Calculated properties

Calculations on ordered Mg2Sn0.5Ge0.5O4 (space group F-43m, No. 216) with r²SCAN+D3(BJ)-ATM yield a harmonic mean of the directional hole effective masses of 0.913 m₀. Calculations on Cr2SiMoC4 (space group P3m1) with BLYP yield a total magnetic moment per atom of 0.49 μ_B/atom. Calculations on ZrCu2Si2 (space group Fmmm, No. 69) with r²SCAN+SOC yield a V/N of 14.2 Å^3/atom. With LDA, we obtain for TeO3 (space group R-3c, No. 167) (uniaxial strain ε = -1.6% along [0001]) a calculated bandgap energy of 1.31 eV. In experiments on unstrained TeO3 (VF3-type rhombohedral (phase I, beta-TeO3), R-3c), the band gap is 3.25 eV (powder). Calculations on ScAuGe (space group F-43m, No. 216) (uniaxial strain ε = -0.8% along [111]) with r²SCANh yield a calculated minimum direct energy gap of 1.333 eV. With PBEsol+SOC, we obtain for Mn2Ge (space group P6_3/mmc, No. 194) a total magnetic moment per atom of 1.36 μ_B/atom. Calculations on B2NP (space group P-4m2, No. 115) with PBEsol (remark: without LO-TO splitting) yield a highest optical phonon frequency at Γ of 974 cm⁻¹. With r2SCAN, we obtain for alpha-TeO2 (space group P41212) an a-axis length of 4.845 Å, a c-axis length of 7.702 Å, a calculated density of 5.864 g/cm^3, an average nearest-neighbor distance ⟨d_NN⟩ of 1.885 Å and a mean nearest-neighbour (NN) distance of tellurium for a coordination number of 4 of 2.005 Å. When it is measured, a = 4.796, c = 7.626 Å (paratellurite, single crystal) and the density is 5990 kg/m³ (tetragonal 422). Calculations on kesterite Cu2ZnSnS4 with HSE06 yield a V/N of 20.2 Å^3/atom. In the lab, it shows a volume of 20.02 Å³/atom (293 K, diffraction). With PBEsol, we obtain for ScS (space group P-6m2) a V/N of 17.4 Å^3/atom. As measured, ScS (Fm-3m) has a volume of 17.23 Å³/atom (diffraction). With revTPSS, we obtain for VWGe (space group P-62m, No. 189) a D(E) averaged from about 0.2 eV below to about 0.2 eV above E_F of 0.571 states/eV per atom. With r2SCAN, we obtain for HfSnO4 (space group Pmmm) a V/N of 12.3 Å^3/atom. With PBEsol, we obtain for La2IrGaSb (space group P4/mmm) an incompressibility of 73 GPa. Calculations on Ni2AuIn (space group P4/mmm, No. 123) with HSE12s yield a V/N of 14.3 Å^3/atom. Calculations on ZnPtH6 (space group R-3, No. 148) with HSE06 yield a V/N of 8.6 Å^3/atom. Calculations on PtRhAl2 (space group I-4m2) with r2SCAN yield a ρ_0λ within the basal plane of 9.904 10⁻¹⁶ Ω m² and a ρ_0λ along c of 13.45 10⁻¹⁶ Ω m². Calculations on Pb3HgSeTe3 (space group Amm2) with LDA (remark: without LO-TO splitting) yield a highest optical phonon frequency at Γ of 142 cm⁻¹. Calculations on RuSe2 (space group Pa-3) with PBEsol yield a shear modulus (VRH average) of 102.7 GPa, an isotropic Young's modulus in the Voigt–Reuss–Hill (VRH) scheme of 254.2 GPa, a C11 of 346.9 GPa, a C12 of 68.31 GPa, a C44 of 83.63 GPa and an isotropic Poisson ratio (VRH) of 0.237. With LDA, we obtain for Li3GaP2O8 (space group C2/m) (remark: doubtful: it includes the strain energy of another functional's geometry) a ΔE_f of -2.60 eV per atom. With r2SCAN, we obtain for InTaO4 (space group I4_1md, No. 109) a V/N of 12.3 Å^3/atom. Measurements on InTaO4 (P2/c) find a volume of 11.98 Å³/atom (diffraction). With SOGGA, we obtain for MoCoP (space group P-62m, No. 189) a calculated bandgap energy of 0.00 eV. With RPA@r²SCAN, we obtain for LaBiGa2O6 (space group R3, No. 146) a ΔE_f of -2.32 eV per atom. Calculations on Nb3Mn2Pd (space group P4/mmm) with rSCAN yield a D(E) averaged from about 0.4 eV below to about 0.4 eV above E_F of 0.614 states/eV per atom. Calculations on ordered Mg3Al0.5In0.5 (space group P4/mmm, No. 123) with PBEsol yield a ΔE_f of -0.05 eV per atom. With r2SCAN, we obtain for ordered Cu2Sn0.5Ge0.5S3 (space group Cm, No. 8) (+3% biaxial strain parallel to (100)) a lowest zone-centre optic mode frequency (negative when imaginary) of 58.64 cm⁻¹. Calculations on LiRhS2 (space group P-3m1) with LDA (remark: doubtful: it includes the strain energy of another functional's geometry) yield a ΔE_f of -0.97 eV per atom. With r2SCAN, we obtain for PtAg5 (space group P-62m, No. 189) a D(E) averaged from about 0.2 eV below to about 0.2 eV above E_F of 0.272 states/eV per atom, an unscreened plasma energy averaged over polarisation directions of 6.930 eV, an unscreened plasma energy in the basal plane of 7.024 eV, a Drude plasma energy ħω_p along the c axis of 6.739 eV, a ρ × λ (directional average) of 11.01 10⁻¹⁶ Ω m² and a ρ_0λ within the basal plane of 10.79 10⁻¹⁶ Ω m². Calculations on VPb2Cl6 (space group C2/m, No. 12) with PBEsol+DMFT yield a largest paramagnetic-state d-shell local moment at long times of 2.969 μB and a largest instantaneous d-electron local moment of 3.043 μB. With r2SCAN, we obtain for Ca2AuBi (space group Fm-3m, No. 225) (-2.25% biaxial strain parallel to (001)) a strain energy of 9.869 meV atom⁻¹ and a mean in-plane stress σ_∥ (positive = tensile) of -2.655 GPa. Calculations on Heusler TiCu2In (space group Fm-3m, No. 225) with PET-OMat-S (machine-learned potential) yield a V/N of 15.2 Å^3/atom. In the lab, TiCu2In (Fm-3m) shows a volume of 15.05 Å³/atom (diffraction). Calculations on SrMg2Sn2 (space group I4/mmm) (-1.2% uniaxial strain along [110]) with PBEsol yield a lowest zone-centre optic mode frequency (negative when imaginary) of 42.78 cm⁻¹. Calculations on CaHfGeO5 (space group C2/c) with PBEsol (remark: without LO-TO splitting) yield a highest optical phonon frequency at Γ of 849 cm⁻¹.